formula; symmetry; case; functional; remark; cell volume per atom [Å^3/atom]; expt.
TaNb2Bi3; I41md; -; mBEEF; -; 22.2; -
Sr2ZnO2Br2; C2/m; -; AM05; -; 21.4; -
Cs2CaMgI2Br4; I4/mmm; -; r2SCAN meta-GGA; -; 37.2; -
YZrZn2; Fm-3m; -; TM; -; 19.9; -
HfMoGe; Pnma; under biaxial strain of +3% in the (100) plane; GGA-PBEsol; -; 17.3; -
MgBi2Te4; R-3m; -; PET-MAD-S 1.6+D3(BJ) (machine-learned potential); -; 32.2; -
L12 Pd3Sn; -; under biaxial strain of +0.75% in the (111) plane; r2SCAN meta-GGA; -; 16.1; unstrained Pd3Sn (Pm-3m): volume 15.61 Å³/atom (diffraction)
MnNiPdO6; P312; -; rVV10; -; 10.8; -
AlP; P-6m2; -; DFT-LDA; -; 16.2; -
MgY2Ag; P4/mmm; -; OFR2; -; 24.8; -
Cd2GaBiO6; R3; -; r2SCAN meta-GGA; -; 12.2; -
ScZnAsO; R-3m; -; HSE06 hybrid DFT; -; 15.7; -
Ti2IrAg; P4/mmm; -; r2SCAN+D3(BJ)+SOC; -; 15.5; -
PtTa2S4Se2; C2/m; -; r2SCAN+D3(BJ); -; 20.2; -
CaLaIn4; Imm2; -1% [100] uniaxial strain; PET-MAD-S 1.6 (machine-learned potential); -; 27.2; -
RbPbSbBr6; P312; -; DFT-LDA; doubtful: it relaxed to a cell whose proportions differ from the given one's by over 8%; 36.4; -